LiBaTiBiO6 (space group F-43m, cubic), at 12 GPa / PBE0 / theoretical band gap: 3.41 eV
ordered Ta0.4Nb0.6C (space group R-3m, rhombohedral), at the lattice parameters of Ta2Nb3N5 / GGA-PBE / theoretical band gap: 0.00 eV
Cs2SrV4O12 (space group P4/mmm, tetragonal) / GGA-PBE / theoretical band gap: 2.58 eV
HfZrO4 (space group Cmmm) / GW (G₀W₀@PBEsol) / theoretical band gap: 5.25 eV
GeSnO4 (space group P-3m1), at 2 GPa / HSE06@PBE / theoretical band gap: 3.35 eV
PbPS3, nanosheet, biaxial strain ε∥ = +4% / HSE / theoretical band gap: 2.37 eV
In4Te2SeS (space group P3m1, trigonal), (0001) plane strained biaxially by -3% / r²SCAN+D3(BJ) / theoretical band gap: 0.61 eV
ordered Nb0.75Ta0.25Co3 (space group R-3m, rhombohedral) / DFT-LDA / theoretical band gap: 0.00 eV
phosphorus pentafluoride (space group P63/mmc, hexagonal) / HSE06@PBE / theoretical band gap: 10.09 eV
HFeSe2 (space group Pnnm, orthorhombic), (001) plane strained biaxially by +0.8% / PW91 / theoretical band gap: 0.00 eV
CsRbAgInCl6 (space group F-43m, cubic) / GGA-PBE / theoretical band gap: 0.88 eV
yttrium tantalate (space group P-4m2, tetragonal) / GGA-PBE / theoretical band gap: 2.34 eV; vs expt.: YTaO4 (P2/c): optical gap 5.1 eV (at an unstated temperature, from absorption and luminescence, on a powder)
boron nitride (space group P-6m2, hexagonal), (0001) plane strained biaxially by +1% / GLLB-SC / theoretical band gap: 7.19 eV; vs expt.: unstrained BN (P-6m2): optical gap 6.04 eV (deep-UV cryogenic micro-photoluminescence of the exciton)
ordered Ca0.25Sr0.75O2 (space group R-3, rhombohedral) / vdW-DF-cx / theoretical band gap: 3.16 eV
GeBiGaS4 (space group I-4m2, tetragonal) / LAK (remark: doubtful: the gap is so narrow that the bands may be crossed or inverted) / theoretical band gap: 0.11 eV
PbCdS2 (space group P3m1, trigonal) / HSE06@PBE / theoretical band gap: 1.87 eV
perovskite barium stannate / TPSS / theoretical band gap: 1.12 eV; vs expt.: band gap 3.0 eV (cubic perovskite, indirect, approximate)
KBiTi2O6 (space group P4/mmm, tetragonal) / GGA-PBE / theoretical band gap: 1.90 eV; vs expt.: K0.5Bi0.5TiO3 (alloy, P4mm): optical gap 3.01 eV (ceramic, direct, (αhν)^2 plot, UV-visible Tauc plot)
BaPbTi2O6 (space group Amm2, orthorhombic) / GGA-PBEsol / theoretical band gap: 2.24 eV
NbW2Ga6 (space group C222, orthorhombic), at the lattice parameters of NbW2Al6 / GGA-PBE / theoretical band gap: 0.00 eV
Ge2SbAsTe5 (space group P3m1, trigonal), (0001) plane strained biaxially by +1.5% / HSE06@PBE (remark: doubtful: the step to a band edge, which was taken from another method's bands, may not hold here) / theoretical band gap: 0.37 eV
RhSn (space group P213), +1% uniaxial strain along [110] / DFT-LDA / theoretical band gap: 0.00 eV
HfZrTi2Si4 (space group Pm), +3.6% biaxial strain in the (001) plane / GGA-PBEsol / theoretical band gap: 0.00 eV
NbW2ReS8 (space group Pmm2, orthorhombic), [001] axis strained uniaxially by +1.6% / HSE06@PBE / theoretical band gap: 1.09 eV
Sc12MnCoTe4 (space group P-62m), at 6 GPa / GGA-PBE / theoretical band gap: 0.00 eV
PbZnO2 (space group P4/nmm, tetragonal), (001) plane strained biaxially by +1% / PBE0 / theoretical band gap: 2.44 eV
MgZnSiO4 (space group Imma, orthorhombic), [010] axis strained uniaxially by -1.2% / PBE+D3(BJ) / theoretical band gap: 3.36 eV
ZrSn3S8 (space group P-3m1, trigonal), at the lattice parameters of ZrSn3Se8 / HSE / theoretical band gap: 1.72 eV
Zr3CN (space group R3c), +3% biaxial strain in the (0001) plane / r²SCAN / theoretical band gap: 0.00 eV
TaWMoAs3 (space group P3m1) / GGA-PBEsol / theoretical band gap: 0.00 eV
Ba2RuNbO6 (space group P4/mmm, tetragonal) / rSCAN / theoretical band gap: 0.00 eV
6H-silicon carbide (space group P63mc, hexagonal), initial space group P63mc / HSE / theoretical band gap: 2.95 eV; vs expt.: band gap 3.02 eV (6H, 298 K)